| Compound | Space group | System | measured | Functional | Remark | Result |
|---|---|---|---|---|---|---|
| K2ZnCoH6 | P-3m1 | - | - | MACE-MPA-0 (machine-learned potential) | - | elastic constant C44 9.00 GPa; Poisson's ratio (Hill average) 0.229; longitudinal speed of sound in a polycrystal 4.464 km/s; transverse speed of sound in a polycrystal 2.647 km/s; elastic Debye temperature 369.5 K |
| LiAlSe2 | Aem2 | - | - | SCAN | - | formation energy -1.20 eV per atom |
| Cs2InBiI6 | R3 | - | - | r2SCAN | doubtful | mean electron effective mass 0.16 electron masses |
| Ag2CuS2 | P21/c | external pressure of 8 GPa | - | PET-OMat-S (machine-learned potential) | - | volume 16.6 Å³ per atom |
| SnMoS2Se2 | C2/m | - | - | r²SCAN+rVV10 | - | density of states within about 0.2 eV of the Fermi level 0.535 states/eV per atom |
| MgWCo4Ga2 | P4/mmm | - | - | LAK | doubtful: it includes the strain energy of another functional's geometry | formation energy 0.01 eV per atom |
| C2N2O6S2 | C2/c | - | - | r²SCAN+D3(BJ)-ATM | - | volume 12.9 Å³ per atom |
| C18H18Br2N2O2 | P-1 | external pressure of 2 GPa | C18H18Br2N2O2 (P-1) at ambient pressure: volume = 10.70 Å³/atom (296 K, diffraction) | HSE06+D3(BJ) | - | volume 9.0 Å³ per atom |
| SrPbSn2O6 | I-42m | ε_biax = -1.5% in the (100) plane | - | r²SCANh | - | calculated band gap 3.17 eV |
| CuV2O6 | P-1 | under uniaxial strain of +1% in the [001] direction | - | HSE06 | - | volume 13.2 Å³ per atom |
| LuNiZn4 | F-43m | - | - | rMS-RPBEl | - | volume 15.3 Å³ per atom |
| Sr3PbCu2O6 | P-1 | P-1 order with 44% unlike pairs | - | PBEsol | - | transverse speed of sound in a polycrystal 2.776 km/s; elastic Debye temperature 379.6 K |
| Ti8Ru | I4/mmm | external pressure of 12 GPa | - | GFN1-xTB (tight binding) | - | volume 15.8 Å³ per atom |
| WPO5 | C2/c | - | - | optPBE-vdW | - | density of states within about 0.4 eV of the Fermi level 0.413 states/eV per atom |
| CsRbPdSi2 | P3m1 | - | - | HSE12 | - | calculated smallest direct gap 1.128 eV; hole mass (harmonic mean over directions) 0.645 m_e |
| TlOI | Pmmn | - | - | r²SCAN+D3(BJ) | - | calculated smallest direct gap 0.360 eV |
| MoPt2 | Immm | - | volume = 14.77 Å³/atom (diffraction) | MEAM (force field) | - | volume 14.9 Å³ per atom |
| In2B4PSb5 | P3m1 | ε_biax = +0.75% in the (0001) plane | - | rev-vdW-DF2 | - | density of states within about 0.4 eV of the Fermi level 0.347 states/eV per atom; mean in-plane stress, positive in tension 1.149 GPa |
| SeOH2 | Pca21 | at 3 GPa | - | HSE06+D3 | - | lattice constant a 4.135 Å; lattice constant b 6.764 Å; lattice constant c 6.277 Å; density 3.670 g/cm³; mean distance to the nearest neighbour 1.234 Å; shortest distance from Se to its first shell of neighbours 1.481 Å |
| Rb4PtAs2 | R-3m | external pressure of 1.5 GPa | - | PBEsol | - | calculated band gap 0.00 eV |
| CrBiTe2 | R-3m | - | - | PBEsol | - | lattice constant a 3.745 Å; lattice constant c 27.82 Å; density 7.610 g/cm³; mean distance to the nearest neighbour 2.764 Å; shortest distance from Bi to its first shell of neighbours 3.105 Å; longest distance from Bi to its first shell of neighbours 3.105 Å |
| InPbGaF6 | P312 | on the lattice of InCdGaF6 | - | SOGGA11-X | - | onset of strong absorption (10 per μm) 5.657 eV; reflectance at 589 nm 5.996 %; refractive index at 589 nm 1.649; extinction coefficient at 589 nm 0.000; refractive index at 193 nm 1.783; extinction coefficient at 193 nm 0.709 |
| Ni2AuIn | P4/mmm | ε_biax = +0.75% in the (100) plane | - | PBEsol | - | volume 14.2 Å³ per atom |
| PbCdF4 | P4/mmm | external pressure of 10 GPa | - | HSE06 | - | lattice constant a 3.854 Å; lattice constant c 5.635 Å; density 7.849 g/cm³; mean distance to the nearest neighbour 2.343 Å; shortest distance from F to its first shell of neighbours 2.320 Å; longest distance from F to its first shell of neighbours 2.725 Å |